Calculated properties

RPA@r2SCAN run on HfTaF6 (space group Fm-3m) (remark: doubtful: a missing or small moment may come from starting with too little spin, or none) finished: formation energy per atom = -2.84 eV atom⁻¹
optB88-vdW run on HfGaAl2 (space group I4/mmm) finished: density of states within about 0.2 eV of the Fermi energy = 0.293 states/eV per atom, Fermi velocity averaged over the Fermi surface = 7.233 10⁵ m/s
PET-OMAD-S (machine-learned potential) run on BaPdCuGa (space group R3m) (remark: without LO-TO splitting) finished: highest optical phonon frequency at Γ = 204 cm-1
PBEsol run on K2TlCl3 (space group Immm), +0.5% (100) biaxial strain finished: calculated band-gap energy = 3.82 eV
HSE06 run on Be2Zn3CdSe2Te4 (space group C2), -1% uniaxial strain along [100] finished: calculated min. direct gap = 2.139 eV, energy difference ΔE with respect to the unstrained lattice = 0.405 meV/atom, applied uniaxial stress (σ > 0 for tension) = -0.501 GPa
OFR2 run on NiSi2 (space group P4/mmm) finished: formation energy per atom = -0.16 eV atom⁻¹; vs experiment: NiSi2 (Fm-3m): formation enthalpy -86.5 kJ/mol (298 K)
PBEsol run on CdAl4As4S (space group R3m), -1% (10-10) biaxial strain finished: volume = 22.8 Å³/atom
MS2 run on C54 TiGe2 (space group Fddd) finished: density of states within about 0.2 eV of the Fermi energy = 0.350 states/eV per atom
PBEsol run on GeSi5C6 (space group Pmm2) finished: bulk modulus B = 215 GPa
HISS run on ZrGeSb (space group P4/nmm), +1% axial strain in the [001] direction finished: minimum optical phonon frequency ω_min at the Γ point (imaginary modes negative) = 102.6 cm-1
PBEsol run on Ti6IrPd (space group I4/mmm) finished: intrinsic resistivity at 300 K = 68.8 μΩ cm
GW (G₀W₀@HSE06) run on ZnCdSSe (space group Cm), P = 1.5 GPa finished: calculated band-gap energy = 2.62 eV; vs experiment: Cd0.5Zn0.5S0.5Se0.5 (wurtzite, P63mc): band gap 2.45 eV (film, 300 K, optical transmission)
HSE06 run on HgGaSe (space group P-6m2) finished: calculated band-gap energy = 0.39 eV
LDA run on wurtzite InSb (space group P63mc), +1.5% uniaxial strain along [0001] finished: minimum optical phonon frequency ω_min at the Γ point (imaginary modes negative) = 30.86 cm-1
PET-MAD-S 1.6+D3(BJ) (machine-learned potential) run on FrZnI3 (space group P63/mmc) finished: volume = 38.7 Å³/atom
HSE06 run on ScIn3Ga2N6 (space group P3m1) finished: calculated band-gap energy = 1.77 eV